DFT results

## CsAuTe in #63
PBEsol+D3(BJ) results
formation energy from the elements: -0.5 eV/atom

## InGaAlAs<sub>3</sub> in #156, -3% [0001] uniaxial strain
HSE06 hybrid DFT results
theoretical band-gap energy: 1.1 eV

## Al<sub>5</sub>P<sub>4</sub>Sb in #82, under biaxial strain of -4.5% in the (001) plane, other dimensions fixed
GGA-PBEsol results
elastic strain energy: 53.95 meV/atom
mean in-plane stress σ<sub>∥</sub> (positive = tensile): -9.520 GPa

## Al<sub>4</sub>PAs<sub>2</sub>Sb in #121
GGA-PBEsol results
remark: doubtful
static dielectric constant: 12

## Zr<sub>3</sub>Mo<sub>3</sub>N<sub>4</sub> in #155
optB88-vdW results
theoretical band-gap energy: 0.0 eV

## BNbO<sub>4</sub> in #216
MACE-MPA-0 (machine-learned potential) results
volume: 19 Å^3/atom
experiment: BNbO4 (I41/amd): volume = 8.81 Å³/atom (diffraction)

## FeCo<sub>2</sub>Pt<sub>6</sub>Ni<sub>3</sub> in #12
PBEsol+DMFT results
largest long-lived d-shell local moment in the paramagnetic state: 2.884 μB
largest instantaneous d-shell magnetic moment: 3.049 μB

## LaRu<sub>2</sub>SiAs in #107, external pressure of 6 GPa
HSE06 hybrid DFT results
volume: 17 Å^3/atom

## Sr<sub>2</sub>AgMg in #38
GGA-PBEsol results
remark: without LO-TO splitting
highest Γ-point phonon frequency: 209 cm⁻¹

## Ba<sub>2</sub>ZrFeO<sub>6</sub> in #225
PET-OMat-S (machine-learned potential) results
remark: without LO-TO splitting
highest Γ-point phonon frequency: 612 cm⁻¹

## Ti<sub>3</sub>Pt<sub>2</sub>Al in #123
r2SCAN meta-GGA results
lowest zone-center optical phonon frequency (negative if imaginary): 67.24 cm⁻¹

## V<sub>3</sub>RuN in #221
DFT-LDA results
average DOS within approximately ±0.2 eV of the Fermi level: 0.828 states/eV per atom